DFT results

With PBEsol, we obtain for the (001) surface of DyNiIn2 (Cmcm) (7.4 Å film) a surface energy of 1.30 J/m2.
With r2SCAN, we obtain for RbKGe2H6 (Pm, No. 6) a volume of 17.9 Å³/atom.
With r2SCAN, we obtain for YAg9Bi2 (C2/m, No. 12) a density of states within about 0.4 eV of the Fermi level of 0.413 states/eV per atom.
With r²SCAN+SOC, we obtain for a neutral Si-site vacancy (V_Si) (next to 5 Pt, 2 Si and 1 Ti) in TiPt3Si3Ge (Pm, No. 6) (simulation box of 32 atoms) a density of states within about 0.4 eV of the Fermi level of 0.407 states/eV per atom.
Calculations on a neutral Pt-site vacancy (V_Pt) in BaPt2Au3 (P6/mmm, No. 191) (36 atoms per supercell, pure elements as reference) with PET-OMAD-S (machine-learned potential) yield a formation energy of 0.47 eV.
Calculations on a neutral Ta-on-W antisite in TaW2 (I4/mmm) (27-atom cell, W-rich) with OFR2 (remark: doubtful: it includes the strain energy of another functional's geometry) yield a formation energy of 0.47 eV.
With HSE06, we obtain for ordered CdSe0.4Te0.6 (Imm2, No. 44) a calculated band gap of 1.30 eV. Experimentally, CdSe0.4Te0.6 (alloy) has a band gap of 1.32 eV (minimum of gap versus composition).
Calculations on Mg2HfTiP3N (C2/m) with PBEsol (remark: doubtful: the cell and its end members may not have kept one structure) yield an energy of mixing from Mg2HfTiN4 and Mg2HfTiP4 in the P-1 structure of 242.3 meV/atom.
Calculations on MgPrGa (P-62m, No. 189) with HSE12 yield a calculated band gap of 0.00 eV.
Calculations on an In dopant on a Sn site (In_Sn) in chalcopyrite cadmium tin arsenide (substitution level 1/8) with MS-B86bl (remark: doubtful) yield a net spin moment of the cell of 0.496 μB and a largest spin moment on one atom of 0.036 μB.
Calculations on TiMo2Al (F-43m) with HSE06 yield a density of states within about 0.4 eV of the Fermi level of 0.744 states/eV per atom.
With PBEsol, we obtain for a vanadium dopant on a Ti site in Ni3Sn-type Ti3In (substitution level 1/18) a substitution energy of 0.49 eV.
With HSE06, we obtain for a (100) film of FeIrB (about 8 Å thick (on the ordered crystal's own axes)) a calculated band gap of 0.00 eV.
With r2SCAN, we obtain for the (100) facet of Nb4Ru (C2/m, No. 12) (12.9 Å thick film) a surface energy of 2.97 J/m2.
Calculations on tetragonal cesium lead bromide with HSE06 yield a volume of 41.3 Å³/atom. In the lab, CsPbBr3 (Pnma) shows a volume of 39.83 Å³/atom (diffraction).
Calculations on the (010) facet of La6Te3SeS2 (C2/m, No. 12) (6.4 Å thick film) with vdW-DF yield a density of states within about 0.2 eV of the Fermi level of 0.679 states/eV per atom.